Calculations on tetragonal Na$_2$Mn$_2$PAs (P4mm) with PBEsol yield a formation enthalpy of -0.43 eV/atom.
With MACE-MPA-0 (machine-learned potential), we obtain for monoclinic HfNbTi$_2$O$_8$ (Pm) a formation enthalpy of -3.16 eV/atom.
Calculations on tetragonal LaH$_2$ (P4$_2$/mnm) with PBEsol yield a formation enthalpy of -0.42 eV/atom. Experiment gives LaH2 (Fm-3m) a formation enthalpy of -208 kJ/mol (roughly).
Calculations on triclinic Zn$_4$S$_2$SeTe (P1) (ordering with P1 symmetry, 58% of pairs unlike) with PBE yield a formation enthalpy of -0.65 eV/atom.
Calculations on monoclinic CdFeSi$_2$O$_6$ (C2/c) with PBE+U yield a formation enthalpy of -2.55 eV/atom.
With PBEsol, we obtain for orthorhombic ordered Sn$_{0.5}$Ge$_{0.5}$O$_2$ (Cmmm) (remark: doubtful: it includes the strain energy of another functional's geometry) a formation enthalpy of -1.72 eV/atom.
With r2SCAN, we obtain for K2LiFeF6 (P-3m1) (remark: doubtful: it includes the strain energy of another functional's geometry) a formation enthalpy of -2.92 eV/atom.
Calculations on trigonal In$_2$Ga$_2$As$_3$Bi (P3m1) with vdW-DF-cx yield a formation enthalpy of -0.10 eV/atom.
Calculations on Ru4GeSi (P-6m2) with PBE yield a formation enthalpy of -0.02 eV/atom.
With LDA, we obtain for monoclinic PdNiZnAg (Cm) (remark: doubtful: it includes the strain energy of another functional's geometry) a formation enthalpy of -0.04 eV/atom.
With PET-MAD-S 1.6 (machine-learned potential), we obtain for PF4I (P4/nmm) a formation enthalpy of -2.07 eV/atom.
With PBEsol, we obtain for monoclinic Al$_2$TaNbO$_8$ (Cm) a formation enthalpy of -2.96 eV/atom.
Calculations on trigonal ordered Ga$_{0.125}$Al$_{0.875}$N (P3m1) with LAK (remark: doubtful: it includes the strain energy of another functional's geometry) yield a formation enthalpy of -1.49 eV/atom.
Calculations on Hf2MoS3Te3 (Cm) with vdW-DF yield a formation enthalpy of -1.02 eV/atom.
With PBE, we obtain for Zn2HfGeO6 (R3) (remark: doubtful: it includes the strain energy of another functional's geometry) a formation enthalpy of -2.01 eV/atom.
With SevenNet-l3i5 (machine-learned potential), we obtain for monoclinic LuAlSi$_2$O$_7$ (C2/c) a formation enthalpy of -2.99 eV/atom.